DFT results

| Compound | Space group | System | Method | Remark | Top optical phonon [cm-1] | measured |
|---|---|---|---|---|---|---|
| CaTiO3 | R3m | - | rigid-ion Morse (force field) | doubtful; without LO-TO splitting | 752 | - |
| CaMg2As2 | P-3m1 | - | PET-OMat-S+D3(BJ) (machine-learned potential) | without LO-TO splitting | 285 | - |
| PbAg2O2 | I41/amd | - | r2SCAN meta-GGA | without LO-TO splitting | 515 | - |
| ordered Si0.5Ge0.5 | Cm | - | GGA-PBE | without LO-TO splitting | 465 | Si0.5Ge0.5 (diamond-type random alloy, Fd-3m): highest zone-centre phonon = 490 cm⁻¹ (film, 300 K, Raman scattering) |
| SrSc2ZrO6 | R32 | - | MACE-MPA-0 (machine-learned potential) | without LO-TO splitting | 705 | - |
| BaNbPO2 | P4/mmm | - | MACE-MPA-0 (machine-learned potential) | without LO-TO splitting | 319 | - |
| SnSSe | - | 2D sheet, keeping the WSSe lattice | PET-MAD-S 1.6 (machine-learned potential) | without LO-TO splitting | 370 | - |
| ordered Ga0.5Al0.5Sb | P-4m2 | - | PET-OMat-S (machine-learned potential) | without LO-TO splitting | 319 | - |
| tetragonal PbO | - | biaxial ε_∥ = +0.75%, (001) plane | DFT-LDA | without LO-TO splitting | 422 | - |
| In4GaSb5 | Imm2 | - | PET-OMAD-S (machine-learned potential) | without LO-TO splitting | 197 | - |
| Li3Ag3I5Br | P3m1 | - | SevenNet-l3i5 (machine-learned potential) | without LO-TO splitting | 267 | - |
| BaSrMg4P4 | P-3m1 | - | PET-MAD-S 1.6 (machine-learned potential) | without LO-TO splitting | 365 | - |
| Ge4SeTe3 | C2/m | - | PET-MAD-S 1.6 (machine-learned potential) | without LO-TO splitting | 168 | - |
| CsCl-type PdLi | - | biaxial ε_∥ = +1%, (001) plane | PET-OMAD-S (machine-learned potential) | without LO-TO splitting | 387 | - |
| Mg2SiO4 | Fd-3m | - | GGA-PBE | without LO-TO splitting | 794 | highest zone-centre phonon = 837 cm⁻¹ (spinel, powder, micro-Raman) |
| rock-salt TiN | Fm-3m | +0.75% uniaxial strain along [111] | PET-MAD-S 1.6 (machine-learned potential) | without LO-TO splitting | 529 | - |